In the lab, Cr2Se3 (R-3) shows a volume of 19.49 Å³/atom (diffraction).
Q: What does PET-OMat-S (machine-learned potential) give for Cr2Se3 (chromium(III) selenide) [R-3c]?
A: The cell volume per atom is 20 A^3/atom.

Q: What does PBEsol give for cubic ceria?
A: The lowest optical phonon frequency at Γ (imaginary shown as negative) is 279.8 cm-1.

Q: What does PET-OMat-S (machine-learned potential) give for V3Ni2 [I4/mmm]?
A: The C11 is 318.0 GPa, the C12 is 125.8 GPa, the C13 is 135.8 GPa, the C33 is 301.8 GPa and the C44 is 82.72 GPa.

Task: estimate the r2SCAN result for Zr6InAl [Pm-3].
Answer: cell volume per atom 22 A^3/atom

Q: What does HSE06 give for K3ScCl6 [R-3] (+1.6% uniaxial strain along [0001]) (remark: without LO-TO splitting)?
A: The highest Γ-point phonon frequency is 280 cm-1.

Q: What does HSE06 give for Hf2VC2 [R-3m]?
A: The E_form is -0.6 eV/atom.

Q: What does PBEsol give for Mg3Zn4S7 [R3m]?
A: The Δn (ne − no) is -0.048.

Q: What does r2SCAN+D3(BJ) give for SnPtS2Se2 [C2/m] (-0.8% uniaxial strain along [001])?
A: The cell volume per atom is 23 A^3/atom.

Task: estimate the HSE06 result for LuScIn2N4 [Cmmm].
Answer: lowest optical phonon frequency at Γ (imaginary shown as negative) 104.5 cm-1

Q: What does PBEsol+DMFT give for TaNb6Pd [Pm-3]?
A: The calculated band-gap energy is 0.0 eV.

Q: What does r2SCAN give for L12 NbCo3 (remark: without LO-TO splitting)?
A: The highest Γ-point phonon frequency is 273 cm-1.

Q: What does HSE06 give for La2CuSi [Pmmm]?
A: The cell volume per atom is 25 A^3/atom.

Q: What does r2SCAN give for Cr2InGaO8 [Imm2] (on the lattice of Mo2InGaO8) (remark: without LO-TO splitting)?
A: The highest Γ-point phonon frequency is 684 cm-1.

Measurements on SiS2 (I-42d) at ambient pressure find a volume of 21.34 Å³/atom (diffraction).
Task: estimate the rVV10 result for HP1-silicon disulfide (at 8 GPa).
Answer: cell volume per atom 19 A^3/atom

Q: What does r2SCAN give for HfMoSn [I4/mmm]?
A: The cell volume per atom is 20 A^3/atom.

Task: estimate the HSE06+D3 result for ICl3 (iodine trichloride) [P-1].
Answer: calculated band-gap energy 2.9 eV

Q: What does PET-MAD-S 1.6 (machine-learned potential) give for Ru3CdAl4 [Pmmm]?
A: The lowest optical phonon frequency at Γ (imaginary shown as negative) is 108.6 cm-1.

Q: What does WC give for Nb2FeMn [Fm-3m]?
A: The net magnetization is 0.2 μ_B/atom.

Task: estimate the OFR2 result for BeZn3Te4 [I-42m] (+2% biaxial strain in the (001) plane, other dimensions held).
Answer: elastic strain energy 7.044 meV per atom and average in-plane stress (tensile positive) 2.147 GPa

Q: What does r2SCAN+D3(BJ) give for Zn5S3SeTe [Imm2]?
A: The relative permittivity εr (electronic contribution, averaged over directions) is 6.162 and the zero-frequency electronic refractive index (directional average) is 2.482.

Q: What does LDA give for CsNaNb2O6 [Pm] (remark: doubtful)?
A: The electron effective mass is 0.47 m0.

Experiment gives CdTe (F-43m) a volume of 34.01 Å³/atom (diffraction).
Q: What does PBEsol give for CdTe [P3m1]?
A: The cell volume per atom is 34 A^3/atom.

Experiment gives Ca2Si (Pnma) a density of 2.12 g/cm³ (X-ray density).
Q: What does r2SCAN give for Ca2Si (dicalcium silicide) [Fm-3m]?
A: The lattice parameter a is 7.168 angstrom, the ρ_calc is 1.952 g/cm^3, the average nearest-neighbor distance is 3.104 angstrom and the average distance d_avg from Ca to the 4 nearest atoms is 3.104 angstrom.

Task: estimate the PET-OMAD-S (machine-learned potential) result for BaSr5Si2O10 [Fmm2] (-1.2% biaxial strain in the (001) plane).
Answer: cell volume per atom 14 A^3/atom